Simulation summary

cubic NbO (space group Pm-3m, No. 221) by WC => computed band gap 0.00 eV [measured: band gap 0 eV (a metal, no gap)]
tetragonal Co3Ta (space group I4/mmm, No. 139) by DFT (PBEsol) => computed band gap 0.00 eV
rhombohedral CdMg3Se4 (space group R-3m, No. 166) by revPBE0+SOC => computed band gap 2.54 eV
trigonal SeTe5Zn6 (space group P3m1, No. 156) by PBEsol+D3 => computed band gap 0.64 eV
orthorhombic AgGe2PdSr (space group F222, No. 22) by r2SCAN+rVV10 => computed band gap 0.00 eV
orthorhombic AuI (space group Cmme, No. 67) by HSE06+D3(BJ) => computed band gap 1.78 eV
cubic perovskite CsF3Hg by HSE06@PBE => computed band gap 2.53 eV
rhombohedral As2CdK4 (space group R-3m, No. 166), at 2 GPa by HSE06@PBE => computed band gap 1.40 eV